{"formula": "AsCsO3", "sg": "R-3", "xc": "vdW-DF3-opt2", "decomposition energy ΔEd (compound minus competing phases) [meV/atom]": 130}
{"formula": "Sc3Si5 on silicon doped at 3 × 10²⁰ cm⁻³ with indium occupying 1/3 of the sites in plane 1", "xc": "PBE", "n-type barrier height φBn [eV]": 0.249, "work of separation (WoS) [J/m^2]": 2.60, "Fermi level depth in the slab's bands [eV]": 0.00, "log10 of ρc for the p-type contact [Ω cm²]": -8.80}
{"formula": "Ba2InPd2", "sg": "C2/c", "xc": "DFT (r2SCAN)", "E_f [eV atom⁻¹]": -0.66}
{"formula": "Ac3Li2Rh7(0001) surface", "sg": "R3m", "xc": "DFT (r2SCAN)", "surface energy [J/m^2]": 0.88}
{"formula": "CsGe4LaRh4(0 0 1) surface", "sg": "P4/mmm", "case": "another cut of the same face", "xc": "DFT (r2SCAN)", "surface energy [J/m^2]": 0.49}
{"formula": "ScMg3", "sg": "Amm2", "case": "interstitial H", "xc": "DFT (r2SCAN)", "binding energy of a single interstitial H atom [eV]": 1.00, "relaxation volume Ω_rel of an interstitial hydrogen atom [Å³]": 2.6, "H-induced change in net cell magnetic moment (one atom added) [μ_B]": 0.53}
{"formula": "γ-Ag3IS", "observed": "Ag3IS (β, Pm-3m): optical gap 1.11 eV (298 K, annealed, photoacoustic spectroscopy)", "xc": "hybrid DFT (HSE06)", "calculated energy gap [eV]": 1.52}
{"formula": "NiScY", "sg": "P-62m", "xc": "DFT (PBE)", "E_f [eV atom⁻¹]": -0.33}
{"formula": "beta-MgMoO4", "xc": "DFT (r2SCAN)", "clamped-ion permittivity ε∞ computed with the r2SCAN functional": 3.17}
{"formula": "BeHMgN", "sg": "P3m1", "xc": "DFT (r2SCAN)", "average volume per atom [A^3/atom]": 8.3}
{"formula": "CuGa2PS6", "sg": "Cc", "xc": "DFT (LDA)", "average volume per atom [A^3/atom]": 19.4}
{"formula": "PbFCl-type BrFSr", "xc": "DFT (r2SCAN)", "E_f [eV atom⁻¹]": -3.39}
{"formula": "Sc3In3Ta2N4", "sg": "R-3m", "xc": "the learned potential PET-MAD, at its own relaxed structure and not DFT's", "MLIP-relaxed volume [A^3/atom]": 14.76, "MLFF-predicted E_form after MLFF relaxation [eV atom⁻¹]": -1.262, "MLIP energy above competing phases (MLIP-relaxed structures) [meV/atom]": 124}
{"formula": "Al2MgO4 spinel", "xc": "a hybrid's calculation of manganese's light (HSE06 ΔSCF on r2SCAN+U's structure, scaled to measurement)", "Mn⁴⁺ ²E emission energy [eV]": 1.88}
{"formula": "Er5Pt3", "sg": "P63/mcm", "case": "compare: mixture", "xc": "DFT (PBEsol)", "remark": "4f levels left out", "volume V from the PBE functional revised for solids (PBEsol) [A^3/atom]": 22.12, "PBEsol formation energy [eV atom⁻¹]": -1.023}
{"formula": "F4LaO2Ta", "sg": "C2/m", "xc": "r2SCAN+rVV10", "average volume per atom [A^3/atom]": 15.8}